DFT results

B1 Cl5 Ge1 H3 N1 Si1 (P2_1/m), 3 GPa by CHGNet 0.3.0+D3(BJ) (machine-learned potential) => cell volume per atom 16 Å³/atom
yttrium dodecaboride (YB12) (Fm-3m) by SevenNet-0 (machine-learned potential) => cell volume per atom 8 Å³/atom [observed: volume 8.11 Å³/atom (diffraction)]